Calculated properties

According to HSE, Ag₃BiAl₄O₁₂ [Im3̄] has a calculated Eg (direct) of 2.44 eV.
According to HSE, PbHfO₃ [R3̄] has a calculated Eg (direct) of 4.89 eV and a calculated band gap in the presence of spin-orbit coupling of 3.73 eV. Experimentally, PbHfO3 (perovskite, Pbam) has a band gap of 3.4 eV (optical measurement).
At the HSE level, CdBrCl [Pnma] shows a calculated Eg (direct) of 3.78 eV and a calculated band gap in the presence of spin-orbit coupling of 3.64 eV.
According to r2SCAN+rVV10, RuTeSe [R3̄] (without spin polarization) has a calculated Eg (direct) of 0.72 eV.
According to HSE, anduoite (RuAs₂) has a calculated Eg (direct) of 1.59 eV, a density of 8.41 g/cm3 and an energy relative to the most stable decomposition products of -156 meV/atom. Experimentally, it has a density of 8.25 g/cm³ (anduoite (marcasite type)).
According to r²SCAN, LuCuS₂ [P2/m] has a calculated Eg (direct) of 1.80 eV.
According to HSE, K₁₇CuC₁₈O₁₈N₁₈ [C2] has a calculated Eg (direct) of 5.19 eV.
At the HSE level, MgWO₄ [P1̄] shows a calculated Eg (direct) of 6.43 eV. In experiments on MgWO4 (P2/c), the optical gap is 4.17 eV (at an unstated temperature, by ultraviolet–visible spectroscopy, on a sample made by solid-state reaction).
According to r2SCAN+rVV10, β-TeO₂ has a calculated Eg (direct) of 2.63 eV. As measured, it has an optical gap of 3.7 eV (optical absorption).
According to r2SCANh, NbCu₃Po₄ [P4̄3m] has a calculated Eg (direct) of 1.87 eV, a density of 8.17 g/cm3 and an energy relative to the most stable decomposition products of -43 meV/atom.
According to HSE, Ca₂Nd₂Mn₂O₉ [P321] (remark: 4f levels left out) has a calculated Eg (direct) of 4.05 eV.
According to HSE, Tm₄Y₃P₃S₆ [P31m] (remark: 4f levels left out) has a calculated Eg (direct) of 2.11 eV and a calculated band gap in the presence of spin-orbit coupling of 1.04 eV.
At the HSE level, Ca₄AgAsSe₂ [I4/mmm] shows a calculated Eg (direct) of 2.24 eV.
According to HSE, IrAsSe [P2₁] has a calculated Eg (direct) of 1.79 eV and a calculated band gap in the presence of spin-orbit coupling of 1.66 eV.
At the HSE level, CsY₂AgSe₄ [Cmcm] shows a calculated Eg (direct) of 2.22 eV and a calculated band gap in the presence of spin-orbit coupling of 1.96 eV.
At the HSE level, AlF3 [Pnma] shows a calculated Eg (direct) of 9.14 eV. Experiment gives AlF3 (R-3c) a band gap of 11.0 eV (approximate value).
According to HSE, BiP₅ [R3] has a calculated Eg (direct) of 1.93 eV and a calculated band gap in the presence of spin-orbit coupling of 1.64 eV.
According to HSE, BAs₃N [P312] has a calculated Eg (direct) of 1.58 eV and a calculated band gap in the presence of spin-orbit coupling of 1.43 eV.
At the r²SCAN level, AgHg2AuSiSeS4 [P21] shows a calculated Eg (direct) of 1.33 eV.
According to HSE, RbCaAl3Si5O16 [P3] has a calculated Eg (direct) of 5.00 eV.
According to HSE, ordered La₂Te₁.₅S₁.₅ [Pmc2₁] has a calculated Eg (direct) of 0.81 eV and a calculated band gap in the presence of spin-orbit coupling of 0.62 eV.
At the r2SCANh level, vysotskite (PdS) [P42/m] shows a calculated Eg (direct) of 0.88 eV, a density of 6.66 g/cm3 and an energy relative to the most stable decomposition products of -146 meV/atom. Experiment gives it a band gap of 1.6 eV (approximate, n-type) and a density of 6.7 g/cm³ (tetragonal, 298 K).
At the HSE level, LiCu₂AsS₄ [I4̄2m] shows a calculated Eg (direct) of 2.02 eV, a calculated band gap in the presence of spin-orbit coupling of 1.93 eV, a density of 3.66 g/cm3 and an energy relative to the most stable decomposition products of -6 meV/atom.
At the HSE level, BaMgPbAs₂ [R3̄m] shows a calculated Eg (direct) of 0.40 eV.
According to HSE, AcRhO₃ [Pnma] has a calculated Eg (direct) of 1.95 eV and a calculated band gap in the presence of spin-orbit coupling of 1.91 eV.
At the r²SCAN level, NaRh3GeO8 [R-3m] shows a calculated Eg (direct) of 0.24 eV and a calculated band gap in the presence of spin-orbit coupling of 0.15 eV.
At the HSE level, Si4O7Te [P-62c] shows a calculated Eg (direct) of 3.73 eV.
At the HSE level, Ba₄Sr₃O₂(O₂)₅ [I4/mmm] shows a calculated Eg (direct) of 3.05 eV, a calculated band gap in the presence of spin-orbit coupling of 2.48 eV, a density of 5.30 g/cm3 and an energy relative to the most stable decomposition products of 90 meV/atom.
According to HSE, Al8OsW11O48 [P2] has a calculated Eg (direct) of 2.51 eV and a calculated band gap in the presence of spin-orbit coupling of 2.51 eV.
At the HSE level, KAlSiO4 [I-4] shows a calculated Eg (direct) of 6.45 eV.
According to HSE, In4GaAs5 [I-4] has a calculated Eg (direct) of 0.57 eV and a calculated band gap in the presence of spin-orbit coupling of 0.44 eV. As measured, In0.8Ga0.2As (alloy, zinc blende, F-43m) has a band gap of 0.55 eV (film, 77 K, photoluminescence) and a band gap of 0.56 eV (film, 77 K, photoluminescence).
According to r2SCAN+rVV10, InBF₄ [Pnma] has a calculated Eg (direct) of 4.55 eV.